Compound; Symmetry; Case; experiment; Functional; Remark; Result
Cr2GaAs; #4; -; -; PET-OMat-S (machine-learned potential); -; compression modulus 100 GPa
BiSb3Se6; -; nanosheet; -; RPBE; doubtful; E_vac − E_VBM 5.6 eV
CoPt2Ni9; #65; -; -; PET-OMat-S (machine-learned potential); -; lowest q = 0 optical phonon frequency ν_opt (minus sign if imaginary) 82.85 1/cm
NiCu; #141; (001) biaxial strain, ε = +1.5%; -; MACE-MPA-0 (machine-learned potential); -; "energy difference ΔE with respect to the unstrained lattice 2.195 meV/atom; avg. in-plane stress (+ = tension) 1.989 GPa"
CaZrO3; #99; -; -; GGA-PBE; doubtful; hole conductivity effective mass (directional harmonic mean) 1.662 mₑ
MgZnSi2O6; R3; -; -; GGA-PBE; -; calculated band gap Eg 4.9 eV
ordered W0.2Mo0.8C; #38; -; -; MACE-MPA-0 (machine-learned potential); -; formation energy from the elements -0.1 eV per atom
LaIrGe3; #107; -; -; GGA-PBEsol; -; average volume per atom 20 Å³ per atom
zinc-blende HgSe; F-43m; -2.4% biaxial strain in the (111) plane; unstrained HgSe (F-43m): volume = 28.07 Å³/atom (diffraction); MACE-MPA-0 (machine-learned potential); -; average volume per atom 30 Å³ per atom
MgCdZn4O6; P3m1; +1% uniaxial strain along [1-100]; -; LDA; doubtful: the gap is so narrow that the bands may be inverted; hole conductivity effective mass (directional harmonic mean) 0.503 mₑ
B1 YBi; -; -; formation enthalpy = -0.954 eV/atom (NaCl type); GGA-PBE; -; formation energy from the elements -0.9 eV per atom
SrMn2B2O6; #121; -; -; PBE+U; -; formation energy from the elements -2.7 eV per atom
WGeSi; #65; -; -; SevenNet-l3i5 (machine-learned potential); -; average volume per atom 15 Å³ per atom
In3Ga2AlP6; #8; -; -; PBE0@PBE; -; calculated smallest direct gap 2.323 eV
ScGaAl2N4; #6; -; -; GGA-PBEsol; -; calculated smallest direct gap 3.327 eV
NbWS4; -; nanosheet; -; GGA-PBE; -; "unit cell dimension a 3.276 Å; lattice constant b 5.690 Å; mean NN distance 2.432 Å; separation of the outermost nuclei along the surface normal 3.140 Å; shortest Nb–neighbor distance in the first coordination shell 2.460 Å; maximum first-shell Nb–neighbour separation r_max 2.488 Å"
GaIn2Sb3; Cmcm; -; -; vdW-DF-C09; -; density of electronic states g(E) within roughly 0.4 eV on either side of the Fermi level 0.540 states/eV per atom
Ru3PtVSi5; #99; -; -; MACE-MPA-0 (machine-learned potential); -; lowest q = 0 optical phonon frequency ν_opt (minus sign if imaginary) -25.52 1/cm
SnSiGe2; Cm; +2% uniaxial strain along [100]; -; GGA-PBE; -; "energy difference ΔE with respect to the unstrained lattice 3.272 meV/atom; applied uniaxial stress (σ > 0 for tension) 1.946 GPa"
ZrTaCu2; #99; -; -; GGA-PBEsol; -; "unit cell dimension a 4.448 Å; c 9.468 Å; theoretical density 10.62 g/cm3; mean NN distance 2.686 Å; shortest Zr–neighbor distance in the first coordination shell 2.707 Å; maximum first-shell Zr–neighbour separation r_max 3.282 Å"
LuCu4Al8; #139; -; -; r²SCAN; -; "unit cell dimension a 8.710 Å; c 5.059 Å; theoretical density 5.581 g/cm3; mean NN distance 2.607 Å; shortest Al–neighbor distance in the first coordination shell 2.534 Å; maximum first-shell Al–neighbour separation r_max 3.162 Å"
Ta3SiC4; #215; -; -; GGA-PBEsol; without LO-TO splitting; highest-frequency Γ mode without LO–TO splitting 722 1/cm
K2Li8NbSbO10; #1; -; -; HSE; -; calculated band gap Eg 5.4 eV
MgFeO3; #148; +2% (0001) biaxial strain, out-of-plane dimension fixed; -; GGA-PBE; -; "spin polarisation near the Fermi level -100 %; largest atomic spin magnetic moment 1.631 μB; energy difference ΔE with respect to the unstrained lattice 10.08 meV/atom; avg. in-plane stress (+ = tension) 7.846 GPa"